tetragonal Hf₅Te₄ (I4/m), point defect Ag_Hf (13-fold site), substitution level 1/15; HSE; DOS near EF (about ±0.4 eV): 0.478 states/eV per atom
MnCo5Al4 (P4/mmm), neutral Al vacancy (site 1 of 2), 40-atom cell, from the pure elements; r²SCAN; E_form: 4.00 eV
cubic MgLaNi₄ (F4̄3m), point defect Cd_Mg, substitution level 1/4; SCAN (remark: doubtful: it includes the strain energy of another functional's geometry); substitutional energy: 0.32 eV
orthorhombic TiVO₄ (P2₁2₁2₁); GGA-PBEsol; ΔEf: -2.76 eV/atom
tetragonal NiBi₄ (P4/nbm); GGA-PBEsol; lowest zone-centre optic mode frequency (negative when imaginary): 28.62 cm-1
La5Ru3Al2 (I213), neutral Al interstitial, 40-atom cell; vdW-DF2; calculated HOMO-LUMO gap: 0.000 eV
half-Heusler MgCuSb, point defect Sbᵢ[0], 24-atom host supercell; r²SCAN (remark: doubtful: a label or description may not fit the structure that was computed); maximum host-atom displacement: 3.185 Å
(010)-oriented orthorhombic Co₆GaAl₅ surface (Cmmm), 6.0 Å thick layer; r²SCAN+rVV10; work function: 4.96 eV
(010)-oriented orthorhombic ordered Sc₀.₄In₀.₂Al₀.₄N surface (Imm2), 8.8 Å thick layer; HSE12; CBM depth below vacuum: 1.72 eV
monoclinic CaCu₂Sb₂O₄Se₂ (C2/m); rMS-RPBEl; DOS near EF (about ±0.4 eV): 0.346 states/eV per atom
rhombohedral ordered Sc₀.₄Ga₀.₂Al₀.₄N (R3m), point defect V_Al[0] (site 1 of 2), vs. pure elements, 40 atoms/cell; r²SCAN-L (remark: doubtful: it includes the strain energy of another functional's geometry); E_form: 7.50 eV
Ba3Zn4Ge2 (C2/m), neutral B interstitial, 27-atom cell, from the pure elements; HSE (remark: doubtful: it includes the strain energy of another functional's geometry); E_form: 2.01 eV
monoclinic Sc₆WSi₇ (C2), pair arrangement: intermediate; HSE (remark: doubtful: it includes the strain energy of another functional's geometry); pair interaction energy (negative = attractive): 0.047 eV
Nb2VWC3 (R3m), neutral V vacancy, 28-atom cell, from the pure elements; r²SCAN+D3(BJ)-ATM+SOC (remark: doubtful: it includes the strain energy of another functional's geometry); E_form: 3.89 eV
monoclinic Fe₆AlGa₂B₆ (C2/m); GGA-PBEsol; DOS near EF (about ±0.4 eV): 0.501 states/eV per atom; spin polarization near the Fermi level: -10.92 %; largest single-site spin moment (m_max): 1.252 μ_B; alloy formation enthalpy from the Cmmm parent compounds Fe₂AlB₂ and Fe₂GaB₂: -1.413 meV per atom
orthorhombic KAu₃Sn₃ (Pmmn); PET-OMAD-S (machine-learned potential); average volume per atom: 23.6 Å³ per atom; vs experimental value: volume = 23.64 Å³/atom (293 K, diffraction)
triclinic CaAu₁₀Cu₂ (P1̄), point defect Au_Cu[0], 26-atom host supercell; HSE; DOS near EF (about ±0.4 eV): 0.224 states/eV per atom
beta-molybdenum disilicide, point defect Mg_Si, substitution level 1/18; MN15-L; calculated HOMO-LUMO gap: 0.000 eV
YNiB4 (I4/mmm), neutral Y vacancy (site 2 of 2), 24-atom cell; r²SCAN; avg. 1NN radial relaxation around the defect (+ outward, − inward): -0.004 Å; maximum host-atom displacement: 0.139 Å
(100)-oriented triclinic Pd₈SnAs₂ surface (P1̄), 8.9 Å thick layer; r²SCAN+D3(BJ)-ATM; calculated band-gap energy: 0.00 eV
(010)-oriented orthorhombic MnPt₂Zn₈ surface (Immm), 10.5 Å thick layer; GGA-PBEsol (remark: not the ground state; doubtful); spin polarization near the Fermi level: -17.49 %
orthorhombic Al₆As₅Sb (C222); HSE; calculated widest gap in the density of states around EF: 1.859 eV; calculated HOMO-LUMO gap: 1.859 eV
tetragonal CaMgSn (P4/nmm); r²SCAN+SOC; calculated HOMO-LUMO gap: 0.000 eV
rhombohedral Li₃CuCl₄ (R3m), point defect Br_Cl (site 4 of 4), substitution level 1/16; HSE; calculated widest gap in the density of states around EF: 3.653 eV; calculated HOMO-LUMO gap: 3.653 eV
Ga6P5Sb (Cm); MACE-MPA-0+D3(BJ) (machine-learned potential); lowest zone-centre optic mode frequency (negative when imaginary): 58.08 cm-1
monoclinic In₅GaP₆ (Cm), point defect V_P[0] (site 4 of 6), 36-atom host supercell; LDA; calculated HOMO-LUMO gap: 0.000 eV
rhombohedral Ga₄Al₃N₇ (R3m), point defect O_N (site 1 of 7), 14.3% O substitution; r²SCAN; lattice parameter a: 3.150 Å; c: 54.88 Å; avg. dopant–NN distance (4 neighbors): 2.031 Å; relative change in mean atomic volume: 2.136 %
(112̄0)-oriented hexagonal ScVB₄ surface (P6/mmm), 4.5 Å thick layer; GGA-PBEsol; calculated band-gap energy: 0.00 eV
PbGe2F6 (C2/m), (010) surface, 13.9 Å film; GGA-PBEsol; ionization energy: 5.91 eV
(001)-oriented orthorhombic CsTl₄I₅ surface (Immm), 12.5 Å thick layer; LDA; CBM depth below vacuum: 2.79 eV
Rh3Ni (I4/mmm), (100) surface, 7.4 Å film; HSE (remark: doubtful: it includes the strain energy of another functional's geometry); surface formation energy: 2.32 J m⁻²
ikunolite (Bi₄S₃), point defect Te_S (6-fold site), substitution level 1/12; r²SCAN+D3(BJ); substitutional energy: 0.90 eV